Within LDA, Pb2HfTiS6 (space group Pmm2) (remark: doubtful: it includes the strain energy of another functional's geometry) is found to have a heat of formation of -1.1 eV per atom.
AlGa3N4 (space group Pmm2) was studied in HSE06@PBE, where its computed band gap equals 2.5 eV. Experiment gives AlGa3N4 (alloy, P63mc) a band gap of 3.95 eV (film, 106 nm, 300 K, spectroscopic ellipsometry).
Within PET-OMAD-S (machine-learned potential), Ga1 In1 N3 Y1 (space group Cm, #8) is found to have a heat of formation of -0.7 eV per atom.
O9 Sn1 Sr3 Ti2 (space group P4/mmm, #123) was studied in PBE, where its heat of formation equals -2.8 eV per atom.
Au1 I4 Li1 (space group P2_1/c, #14) was studied in PBE+D3(BJ), where its computed band gap equals 0.5 eV.
Within WC, Al2 Cu2 Pt1 (space group R3m, #160) is found to have a density of states within about 0.2 eV of the Fermi energy of 0.394 states/eV per atom.
Be1 Se1 Te1 Zn1 (space group P3m1, #156) was studied in PBE+D3(BJ), where its lowest Γ-point phonon frequency excluding acoustic modes (imaginary reported as negative) equals 57.85 cm-1.
ordered Mo0.25W0.75 (space group Fm-3m, #225) (on the lattice of Nb3Mo) was studied in LDA (VWN), where its density of states within about 0.2 eV of the Fermi energy equals 0.569 states/eV per atom.
hexagonal delafossite ScCuO2 (-1.2% biaxial strain in the (10-10) plane) was studied in r2SCAN, where its total energy per atom referenced to zero strain equals 4.029 meV per atom and its average in-plane normal stress (+ tensile, − compressive) equals -4.296 GPa.
Within r2SCAN, 27R-SiC (+1% biaxial strain in the (0001) plane) is found to have a volume per atom of 11 Å^3/atom. In the lab, unstrained SiC (27-layer polytype, R3m) shows a volume of 10.34 Å³/atom (diffraction).
ordered W0.5Mo0.5Se2 (space group P-6m2, #187) (+0.75% biaxial strain in the (0001) plane) was studied in GFN1-xTB (tight binding), where its volume per atom equals 20 Å^3/atom.
Within PBE, CdScInO4 (space group R3m) (remark: doubtful) is found to have a direction-averaged hole mass mh (harmonic mean) of 2.378 mₑ.
Within PBE+D3(BJ), Mo1 S1 Se1 (space group P6_3mc, #186) is found to have a total energy with respect to the P-6m2-ordered phase of -7.202 meV per atom.
Within HSE06@PBE, a 2D form of Pt1 S2 Se2 Zr1 is found to have a computed minimum vertical band gap of 1.589 eV.
Within r2SCAN, Bi2 O7 Sr1 V2 (space group R32, #155) is found to have a magnetic moment of 0.0 μB/atom.
Within r2SCAN, Bi1 Ga2 Lu1 O6 (space group P4/mmm, #123) (remark: doubtful) is found to have a direction-averaged hole mass mh (harmonic mean) of 1.858 mₑ.
Se2 Sn3 Te1 (space group P-3m1, #164) (+1.5% biaxial strain in the (0001) plane) was studied in PBEsol, where its a-axis length equals 4.343 angstrom, its lattice parameter c equals 10.29 angstrom, its mass density equals 6.340 g/cm^3, its average distance from each atom to its closest neighbor equals 3.016 angstrom, its shortest Sn–neighbor distance in the first coordination shell equals 2.993 angstrom and its maximum distance from Sn to its first-shell neighbors equals 3.129 angstrom.
Within GW (G0W0@PBE), 4H-SnS2 is found to have a computed band gap of 1.9 eV. As measured, it has a band gap of 2.22 eV (4-layer polytype, optical absorption).
Within GFN1-xTB (tight binding), Ti4NbN5 (space group I4/m) (+3% biaxial strain in the (001) plane, other dimensions held) is found to have a total energy per atom referenced to zero strain of 25.71 meV per atom and an average in-plane normal stress (+ tensile, − compressive) of 13.51 GPa.
orthorhombic NbPO5 (space group Pnma) (-2% uniaxial strain along [100]) was studied in PBEsol, where its total energy per atom referenced to zero strain equals 3.390 meV per atom and its uniaxial tensile stress (negative in compression) equals -3.521 GPa.
Within LDA, Co1 Ge2 Ni1 (space group Pmc2_1, #26) is found to have a density of states within about 0.2 eV of the Fermi energy of 0.352 states/eV per atom.
PtPdGe2 (space group P21/m) was studied in LDA, where its density of states within about 0.2 eV of the Fermi energy equals 0.261 states/eV per atom.
Within r2SCAN, CaIrO3-type NaMgF3 (started as Cmcm) is found to have a modulus of rigidity (Hill average) of 38.47 GPa, a VRH Young's modulus of 97.89 GPa, a relative total energy (Pnma phase taken as zero) of 28.15 meV per atom, an isotropic Poisson ratio (VRH) of 0.272 and an aggregate compressional wave velocity VP of 6.221 km s⁻¹. Measurements on NaMgF3 (Pnma) find a shear modulus of 46.7 GPa (single crystal, Brillouin spectroscopy).
As1 Mo1 P1 (space group Cm, #8) (+2.4% uniaxial strain along [100], other dimensions held) was studied in PBEsol, where its density of states within about 0.2 eV of the Fermi energy equals 0.310 states/eV per atom, its total energy per atom referenced to zero strain equals 9.705 meV per atom and its uniaxial tensile stress (negative in compression) equals 8.136 GPa.